Calculated properties

According to TPSS, Al-site Ge (Ge_Al) in Ag1 Al2 Co1 [P4/mmm] (under -2.4% of biaxial strain in the (001) plane (on the ordered crystal's own axes), 25% Ge) has a density of states within about 0.4 eV of the Fermi level of 0.404 states/eV per atom, a spin polarisation near the Fermi level of 3.69 %, a net spin moment of the cell of 1.235 μB and a largest spin moment on one atom of 0.593 μB.
At the r2SCAN meta-GGA level, the neutral In vacancy (V_In) (site 3 of 3) in In7 Te10 [R32] (34-atom cell) shows a largest spin moment on one atom of 0.110 μB.
According to DFT-LDA, a two-dimensional crystal of β-gallium(II) sulfide (1 layer) has an electron affinity of 4.00 eV.
According to WC, B2NP [R3m] has a calculated widest gap near the Fermi level of 0.322 eV and a calculated gap between filled and empty levels of 0.322 eV.
According to PET-OMAD-S (machine-learned potential), the (11-20) surface of Li5Mg [P-6m2] (4.6 Å film) has a surface energy of 0.52 J/m2.
According to r2SCAN meta-GGA, BPS4 [I-4] has a calculated band gap of 2.86 eV. As measured, BPS4 (alloy, Ibam) has a band gap of 3.3 eV (UV-vis-NIR spectroscopy).
At the DFT (PBEsol) level, S-site N (N_S) in defect chalcopyrite zinc thiogallate (1 in 20) shows a calculated widest gap near the Fermi level of 1.952 eV and a calculated gap between filled and empty levels of 0.192 eV.
At the DFT (PBEsol) level, Sc2FeCoO6 [R3] shows a density of 4.863 g/cm³, a mean distance to the nearest neighbour of 1.944 Å, a lattice constant a of 5.120 Å and a mean distance from Sc to its 6 nearest neighbours of 2.110 Å.
At the HSE06@PBE level, the (11-20) surface of InAl3N4 [P3m1] (8.0 Å film) shows an electron affinity of 3.62 eV.
At the r2SCAN meta-GGA level, neutral Al on the In site (Al_In) in Al1 Ga2 In1 O6 [R3] (40-atom cell) shows a mean outward shift of the defect site's first shell of neighbours of -0.170 Å and a largest shift of a host atom of 0.226 Å.
According to DFT (PBE), Br2 K1 P1 Ti1 [P-6m2] has a density of states within about 0.4 eV of the Fermi level of 0.299 states/eV per atom.
According to r2SCAN meta-GGA, Cu2FeSnS4 (CFTS) [Fmm2] has a largest spin moment on one atom of 3.251 μB.
At the r2SCAN meta-GGA level, Sb-site Bi (Bi_Sb) (4-fold site) in Ag1 La1 Sb2 [P4/nmm] (6.25% Bi) shows a density of states within about 0.4 eV of the Fermi level of 0.264 states/eV per atom.
According to r2SCAN+D3(BJ), Hf4 Se10 Zr1 [C2/m] (remark: doubtful) has an electron effective mass of 0.52 m_e.
According to DFT (PBEsol), a (100)-oriented Al2 Au2 Pr1 surface [P4/nmm] (4.4 Å film) has a magnetic moment of 0.52 μB/atom.
At the DFT (PBE) level, the neutral N vacancy (V_N) (site 3 of 4) in Ge3 N8 Si3 [Imm2] (28-atom cell, from the pure elements) shows a formation energy of 3.94 eV.
At the PBE+D3(BJ) level, Hf1 S1 Se1 [P21/m] shows an electron effective mass of 0.65 m_e.
At the PET-MAD-S 1.6 (machine-learned potential) level, a (110)-oriented Au1 Hf2 surface [I4/mmm] (9.1 Å film) shows a surface energy of 2.08 J/m2.
According to DFT (PBE), Sr-site Zr (Zr_Sr) in Ba2 O1 Pb1 Sr1 [P4/mmm] (under +3.6% of biaxial strain in the (001) plane, 16.7% Zr) (remark: doubtful: the moment doesn't fit the electron count, so bands are partly filled on this k-mesh) has a net spin moment of the cell of 1.449 μB and a largest spin moment on one atom of 0.609 μB.
At the DFT (PBE) level, Ag1 Cu3 O2 [R-3m] shows a density of 6.205 g/cm³, a mean distance to the nearest neighbour of 1.918 Å and a mean distance from Cu to its 2 nearest neighbours of 1.849 Å.
At the r2SCAN meta-GGA level, Al1 In1 [P4/mmm] shows a density of states within about 0.4 eV of the Fermi level of 0.407 states/eV per atom, a Drude plasma energy (mean over directions) of 12.16 eV, a Drude plasma energy (in the basal plane) of 11.67 eV, a Drude plasma energy (along c) of 13.09 eV, a resistivity times mean free path, ρλ (mean over directions) of 5.808 10⁻¹⁶ Ω m² and a resistivity times mean free path, ρλ (in the basal plane) of 6.218 10⁻¹⁶ Ω m².
According to DFT-LDA, a (0001)-oriented β-germanium nitride surface (4.7 Å film) has an electron affinity of 6.13 eV.
At the DFT (PBE) level, a (11-20)-oriented Cd2 Se1 Te1 surface [P3m1] (6.8 Å film) shows an electron affinity of 3.97 eV.
According to HSE06@PBE, the neutral Ge vacancy (V_Ge) in a sheet of Ge1 S4 Sn1 (24-atom cell) has an electron affinity of 5.19 eV.
According to DFT (PBE), a (111)-oriented cubic potassium hexabromoplatinate surface (6.1 Å film) has an electron affinity of 4.72 eV.
At the PET-MAD-S 1.6 (machine-learned potential) level, Al12 As1 P10 Sb1 [Amm2] shows a shear modulus (Hill average) of 44.60 GPa, a Young's modulus (Hill average) of 111.7 GPa, a highest zone-centre vibration of the computed cell of 462.3 cm⁻¹ and an energy of mixing from Al6P5As and Al6P5Sb in the Pmm2 structure of 3.514 meV/atom.
According to DFT (PBEsol), a (110)-oriented S3 Se1 Sn2 surface [Imm2] (10.5 Å film) has a mean distance to the nearest neighbour of 2.547 Å, a distance between the film's outermost nuclei of 8.613 Å and a shortest distance between two atoms of 2.475 Å.
According to DFT-LDA, the (111) surface of Si (silicon) (6.3 Å film, hydrogen-capped) has a surface energy relative to the bulk and H2 molecules of 0.050 J/m².
At the DFT-LDA level, Se-site As (As_Se) (site 3 of 3) in Ga3 In1 S1 Se3 [P3m1] (1 in 12) (remark: doubtful) shows a net spin moment of the cell of 0.000 μB and a largest spin moment on one atom of 0.000 μB.
At the HSE06 hybrid DFT level, a two-dimensional crystal of Mo1 S1 Te3 W1 [C2/m] (2 layers) shows an ionization potential of 5.44 eV.
At the RPBE level, a (11-20)-oriented Br1 N1 Ti2 surface [P-6m2] (9.3 Å film) (remark: doubtful: it includes the strain energy of another functional's geometry) shows a surface energy of 0.11 J/m2.
At the SevenNet-l3i5 (machine-learned potential) level, a neutral native Zn interstitial (Zn_i) in Mg1 O5 Zn4 [R3m] (30-atom cell, from the pure elements) shows a formation energy of 3.09 eV.